Simulation summary

F6Li2Sn in P-31m, No. 162 was studied in SevenNet-0+D3(BJ) (machine-learned potential), where its formation enthalpy equals -2.77 eV/atom.
Within WC, Ge2Ir in I4/mcm, No. 140 (remark: doubtful: it includes the strain energy of another functional's geometry) is found to have an energy per atom referenced to the Fm-3m structure of 48.03 meV per atom.
Mg2PtSiSr in I4mm, No. 107 was studied in PET-OMAD-S (machine-learned potential), where its lowest zone-centre optic mode frequency (negative when imaginary) equals 94.26 cm^-1.
scheelite-type HfO4Si (-2.4% (110) biaxial strain) was studied in OFR2, where its strain energy per atom equals 16.50 meV per atom and its mean in-plane stress σ_∥ (positive = tensile) equals -11.25 GPa.
Nb4Mo in P-1 was studied in DFT-PBEsol, where its cell parameter a equals 3.220 Å, its unit cell dimension b equals 5.384 Å, its lattice parameter c equals 5.386 Å, its ρ equals 9.129 g/cm³, its nearest-neighbor distance averaged over all atoms equals 2.768 Å and its average bond length from Mo to its 8 closest atoms equals 2.769 Å.
ordered Sr0.5Ca0.5Br in R-3m, No. 166 was studied in PET-MAD-S 1.6 (machine-learned potential), where its lowest zone-centre optic mode frequency (negative when imaginary) equals 47.14 cm^-1.
Within OFR2, Zr3Pt2PdZn3 in P-62m is found to have a DOS near E_F (about ±0.2 eV) of 0.636 states/eV per atom.
Within HSE12s+SOC, Ag2K2S4Ti in C222, No. 21 is found to have an atomic volume of 26.1 Å3/atom.
ordered TiSSe0.5Te0.5 in P3m1, No. 156 was studied in BEEF-vdW, where its elastic tensor component C33 equals 12.05 GPa, its elastic tensor component C44 equals 4.66 GPa and its ν_H equals 0.195.
Within DFT-PBEsol, In3Pd2 in P-3m1, No. 164 (-0.8% (0001) biaxial strain) is found to have a lowest zone-centre optic mode frequency (negative when imaginary) of 93.30 cm^-1.
Within DFT-r2SCAN, VTiSiC3 in P3m1 (+2.4% shear strain between [11-20] and [1-100]) is found to have a lowest zone-centre optic mode frequency (negative when imaginary) of 106.8 cm^-1.
Within DFT (LDA), monoclinic As2Te3 (ε_[001] = -3%, uniaxial) is found to have a strain energy per atom of 3.462 meV per atom and a uniaxial normal stress (compression negative) of -1.288 GPa.
AgNi in Pm-3m, No. 221 was studied in DFT-HSE06, where its bulk elastic modulus equals 196 GPa.
Experiment gives GaSe (P63/mmc) at ambient pressure a band gap of 2.0 eV. Within evGW@r2SCAN, 2H β-GaSe (at a pressure of 0.5 GPa) is found to have a theoretical band gap of 2.19 eV.
Cl2HgS2Sb2 in C2/m, No. 12 was studied in DFT-PBEsol, where its electron effective mass equals 0.21 m0.
Within DFT-PBEsol, CaCd2As2 in P-3m1 is found to have a theoretical band gap of 0.27 eV.
MoNb3 in Fm-3m, No. 225 was studied in DFT-PBEsol (remark: without LO-TO splitting), where its highest optical phonon frequency at Γ equals 243 cm^-1.
Al3NP2 in I-4m2, No. 119 was studied in GW (G0W0@PBE), where its theoretical E_g^dir equals 1.743 eV.
AgO2Rb5Te in P4/mmm, No. 123 was studied in DFT-PBEsol, where its elastic tensor component C44 equals 6.41 GPa, its Γ-point frequency of the computational cell's topmost phonon branch equals 526.2 cm^-1, its ν_H equals 0.308, its v_L (polycrystal) equals 2.983 km s⁻¹, its transverse acoustic velocity v_T in polycrystalline form equals 1.571 km s⁻¹ and its Debye temperature from elastic constants equals 162.8 K.
N3Sc2Ti in Immm, No. 71 was studied in r2SCAN+SOC, where its formation enthalpy equals -2.11 eV/atom.
LaNiSb2 in P4/nmm, No. 129 (+0.5% (110) biaxial strain) was studied in DFT-r2SCAN, where its ε_zz (z normal to the (110) plane) equals -0.395 %.
CuMgZr2 in P4mm, No. 99 was studied in DFT-PBEsol, where its Debye temperature from elastic constants equals 315.9 K.
Within PET-OMAD-S (machine-learned potential), AlLa in Pm-3m, No. 221 (remark: without LO-TO splitting) is found to have a highest optical phonon frequency at Γ of 190 cm^-1.
Within DFT-HSE06, HfNbPtS6 in P3m1, No. 156 (remark: doubtful: it includes the strain energy of another functional's geometry) is found to have a formation enthalpy of -1.07 eV/atom.